Simulation summary

According to r2SCAN, MnCr2GeS6 (space group R3, #146) has a net magnetic moment of 0.1 μB/atom. At the r2SCAN+U level, CaLaMo2O6 (space group Pm) shows a distance to the next valence band of its spin of 0.00 eV. At the r2SCAN level, BiGaTi2S6 (space group P2_1/m, #11) shows a magnetisation of 0.11 T and a spin polarisation at Fermi level of 100 %. According to HSE06, MgIrO4 (space group Pnc2, #30) has a sizes of the largest moments within atomic spheres (Ir) of 0.95 μB and a sizes of the largest moments within atomic spheres (O) of 0.41 μB. According to r2SCAN, Ca2RuPtSn4 (space group Amm2, #38) has a mean Bader basin volume (Ca) of 14.1 Å³, a mean Bader basin volume (Ru) of 23.3 Å³, a mean Bader basin volume (Pt) of 26.6 Å³ and a mean Bader basin volume (Sn) of 25.5 Å³. At the r2SCAN level, inverse perovskite LiBaF3 shows a gap slope with pressure of 22.4 meV/GPa, a calculated gap slope with log volume of -1.80 eV, a calculated least direct gap slope with log volume of -1.80 eV and a hydrostatic bulk modulus of 80.1 GPa. As measured, it has a bulk modulus of 75.9 GPa (powder, equation of state from high-pressure diffraction). At the r2SCAN+rVV10 level, Nb2SeS3 (space group P3m1) shows a magnetisation of 0.16 T and a spin polarisation at Fermi level of -67 %. According to r2SCAN, Sc4NiPt3 (space group Pmmm, #47) has a unscreened plasma energy of free electrons of 6.44 eV, a least unscreened plasma energy over polarisations of 6.21 eV, a lowest plasmon of 12.61 eV, a plasmonic quality −ε1/ε2 at 633 nm of 0.67, a sunlight absorbed by an opaque piece of 36 % and a daylight through a 10 nm film of 52 %. According to r2SCAN, CsRuOsO6 (space group Imma, #74) has an electrons per atom (filled shells, Cs 5p) of 6.0, a band centre from the Fermi level (filled shells, Cs 5p) of -7.49 eV, an electrons per atom (filled shells, Ru 4d) of 5.7, a band centre from the Fermi level (filled shells, Ru 4d) of -4.38 eV, an electrons per atom (filled shells, Os 5d) of 5.0 and a band centre from the Fermi level (filled shells, Os 5d) of -5.65 eV. According to r2SCAN shifted to the HSE06 gap + SOC, Bi2ZnS4 (space group C2/m) has a refractive index at 589 nm (at 15° from c) of 3.81, a refractive index at 589 nm (at 10° from a) of 4.13 and a refractive index at 589 nm (along b) of 4.57. At the r2SCAN level, ScMgAu2Al2 (space group P-3m1, #164) shows a permittivity at 633 nm (ε1) of -3.4 and a permittivity at 633 nm (ε2) of 17. At the r2SCAN level, NaSr2WO6 (space group P2_1/c, #14) shows a states at Fermi level with spin-orbit coupling of 0.16 per eV per atom. At the r2SCAN level, Y2RuZn2 (space group Immm, #71) shows a resistivity times mean free path along worst axis of 20.5 ×10⁻¹⁶ Ω m². At the r2SCAN level, the 119Sn Mössbauer spectrum of CmPt2Sn (space group P63/mmc) shows an isomer shift against CaSnO3 or SnO2 (Sn) of 1.56 mm/s, a quadrupole splitting (Sn) of -1.29 mm/s, a field gradient Vzz (Sn) of 15.5 ×10²¹ V/m² and a field gradient's asymmetry (Sn) of 0.00. At the r2SCAN level, BaPd2PtIn4 (space group R-3m) shows an absorption of a small sphere in water (400 to 700 nm) of 27 μm²/μm³ and an absorption of a small sphere in water (700 to 1350 nm) of 4.6 μm²/μm³. According to r2SCAN+rVV10, SrSbAs (space group Pm, #6) has a permittivity at 633 nm (ε1) of 9.3 and a permittivity at 633 nm (ε2) of 15.